{"compound": "VIr2Ni2", "space_group": "C2/m", "method": "DFT-r2SCAN", "V/N [Å3/atom]": 12.5}
{"compound": "Ta2V3W", "space_group": "R-3m", "method": "OFR2", "V/N [Å3/atom]": 15.3}
{"compound": "CsRbGeBr2Cl2", "space_group": "I4mm", "method": "DFT-HSE06", "V/N [Å3/atom]": 36.9}
{"compound": "Cu3GeS4", "space_group": "I-42m, no. 121", "method": "DFT-HSE06", "V/N [Å3/atom]": 18.3, "measured": "Cu3GeS4 (C2/c): volume 28.57 Å³/atom (296 K, diffraction)"}